Calculated properties

Compound	Symmetry	System	measured	Theory	Remark	Result
In3Al2P4Sb	Imm2	-	-	r²SCAN	-	density 4.249 g/cm³; mean distance to the nearest neighbour 2.492 Å; lattice constant a 4.131 Å; lattice constant b 4.158 Å; lattice constant c 29.32 Å; mean distance from the P site to its 4 nearest neighbours 2.506 Å
NbBiO5	P4/n	-	-	RS-DDH	-	calculated band gap 1.84 eV
GeSi3	Cm	-	Si0.75Ge0.25 (diamond-type random alloy, Fd-3m): highest zone-centre phonon 502 cm⁻¹ (film, 300 K, Raman scattering)	GGA-PBEsol	without LO-TO splitting	highest zone-center phonon 493 cm-1
LiHfNO	Pmmn	-	-	HSE	-	volume 10.6 Å³/atom
GeHfO4	Cmmm	-	-	SevenNet-0 (machine-learned potential)	-	lowest optical phonon at the zone centre (negative if imaginary) 133.3 cm⁻¹
Ag2CdZrS4	I-42m	-	-	LDA	-	volume 22.9 Å³/atom
Hf3Rh6Zn2Ga	Immm	-	-	HSE	-	density of states within about 0.4 eV of the Fermi level 0.338 states/eV per atom
ZrAuCuZn	F-43m	-	-	HSE	-	calculated band gap 0.00 eV
Cd2MnSe3	P63mc	on the lattice of Cd2MnS3	-	HSE	-	magnetic moment 0.83 μB/atom
ScAs3Se4Te2	Cm	on the lattice of ScSb3Se4Te2	-	MACE-MPA-0+D3(BJ) (machine-learned potential)	without LO-TO splitting	highest zone-center phonon 239 cm-1
MnCuGa	P63/mmc	-	-	GGA-PBEsol	-	magnetic moment 0.94 μB/atom
Co3Ni	Pm-3m	-	-	HSE	-	volume 11.1 Å³/atom